YSc2InN4 (space group P2/m, No. 10), -1% uniaxial strain along [001] by GGA-PBE (remark: doubtful) -> static dielectric constant 56.5
YTeCl (space group P63mc, No. 186) by PBE+D3(BJ) -> static dielectric constant 13.2
ordered Ba0.5Sr0.5ZrO3 (space group Pmm2, No. 25), -1.5% uniaxial strain along [010] by rigid-ion Morse (force field) (remark: doubtful) -> energy relative to the unstrained cell 3.959 meV/atom, uniaxial stress, positive in tension -5.964 GPa
rutile titanium dioxide by vdW-DF -> hole mass (harmonic mean over directions) 3.094 m_e [expt.: TiO2 (anatase, I41/amd): hole mass 0.8 m_e (298 K)]
TiReS3Se (space group P3m1) by PBE+D3(BJ) -> lattice constant a 3.287 Å, lattice constant c 23.39 Å, density 6.209 g/cm³, mean distance to the nearest neighbour 2.425 Å, shortest distance from Ti to its first shell of neighbours 2.401 Å, longest distance from Ti to its first shell of neighbours 2.539 Å
2H-Si0.5Ge0.5 by GFN1-xTB (tight binding) -> shear modulus (Hill average) 37.49 GPa, Young's modulus (Hill average) 96.56 GPa, energy relative to the Pmm2 structure 18.43 meV/atom
In4Te2SeS (space group P3m1), P3m1 order with 12% unlike pairs by PBE+D3(BJ) -> volume 31.5 Å³ per atom
Nb8CN7 (space group P-3m1, No. 164) by GGA-PBE -> volume 10.8 Å³ per atom
rock-salt HfN (space group Fm-3m) by GGA-PBE -> volume 11.7 Å³ per atom [expt.: volume 11.53 Å³/atom (diffraction)]
ordered W0.5Mo0.5Se0.5S0.5Te (space group P3m1, No. 156) by rev-vdW-DF2 -> volume 22.0 Å³ per atom
scandium aluminate (space group R32, No. 155), at 8 GPa by DFT-LDA -> calculated smallest direct gap 4.453 eV
TiNb4VN6 (space group P3m1) by GGA-PBEsol -> volume 10.0 Å³ per atom
ordered AlSe0.5S0.5 (space group P3m1, No. 156), +0.8% biaxial strain in the (0001) plane by PBE+D3(BJ) -> calculated smallest direct gap 2.297 eV
RuFe2Co (space group P4/mmm) by GGA-PBEsol -> net magnetic moment 1.98 μB per atom
zirconium tetrabromide (space group P2/c, No. 13), on the lattice of ZrCl4 by rev-vdW-DF2 -> hole mass (harmonic mean over directions) 0.668 m_e
TaZn3 (space group Pm-3m, No. 221) by GGA-PBEsol -> density 10.80 g/cm³, mean distance to the nearest neighbour 2.737 Å, lattice constant a 3.870 Å, mean distance from the Zn site to its 12 nearest neighbours 2.737 Å